First-principles data

When Sc3Se2S2 [C2/m] (biaxially strained by +3% in the (001) plane, cell otherwise fixed) is calculated with MACE-MPA-0 (machine-learned potential) (remark: without LO-TO splitting), the highest-frequency Γ mode without LO–TO splitting is 252 cm⁻¹.

When HfNbMo2 [P4/mmm] is calculated with PET-OMAD-S (machine-learned potential), the shear modulus (VRH average) is 38.21 GPa, the Young's modulus E in the Hill approximation is 106.4 GPa, the stiffness matrix element C11 is 250.6 GPa, the stiffness matrix element C12 is 129.1 GPa, the stiffness matrix element C13 is 124.5 GPa and the stiffness matrix element C33 is 232.4 GPa.

Experiment gives CuAl (body-centered orthorhombic) a band gap of 0 eV (metallic, no gap). We ran LDA on CuAl [Pmmn] and found that its theoretical E_gap is 0.00 eV.

In the lab, GaP (F-43m) at ambient pressure shows a volume of 20.24 Å³/atom (diffraction). We ran r2SCAN on hexagonal gallium phosphide (1 GPa) and found that its average volume per atom is 20.0 Å³ per atom.

When ordered W0.5Mo0.5Si [P-6m2] is calculated with PET-OMAD-S (machine-learned potential), the average volume per atom is 14.5 Å³ per atom.

When PbBi2S4 [R-3m] is calculated with LDA, the lowest optical phonon frequency at Γ (imaginary shown as negative) is 36.53 cm⁻¹.

We ran r2SCAN+D3(BJ) on MgLu2SiO6 [R-3] (remark: doubtful) and found that its harmonic average of the effective mass of holes over crystal directions is 2.282 m₀.

When BeZnSeTe [Pmm2] is calculated with PBEsol, the theoretical E_gap is 1.38 eV.

When Mg2PbSiSb4 [I-4] is calculated with HISS, the theoretical E_g^dir is 1.179 eV and the harmonic average of the effective mass of holes over crystal directions is 0.243 m₀.

We ran PET-OMAD-S (machine-learned potential) on AlGeSb [P-3m1] and found that its shear modulus (VRH average) is 26.28 GPa, its Young's modulus E in the Hill approximation is 66.90 GPa, its stiffness matrix element C11 is 85.32 GPa, its stiffness matrix element C12 is 29.82 GPa, its stiffness matrix element C13 is 28.09 GPa and its stiffness matrix element C33 is 100.4 GPa.

We ran HSE06 on CaHOI [P63mc] (1.5 GPa) and found that its theoretical E_g^dir is 4.491 eV.

When Cd4S2TeSe [I-4m2] is calculated with sX-LDA, the electronic density of states near the Fermi level (within about 0.4 eV) is 0.173 states/eV per atom.

We ran r2SCAN on Sc5AlN6 [P-3m1] and found that its incompressibility is 219 GPa.

We ran HSE06 on HgMn3STe3 [Amm2] (remark: not the ground state; doubtful) and found that its theoretical E_gap is 0.33 eV.

When Zr2BC [Amm2] is calculated with r2SCAN, the formation energy is -0.55 eV/atom.

We ran HSE06 on AuPO4 [C2/c] and found that its theoretical E_gap is 3.50 eV.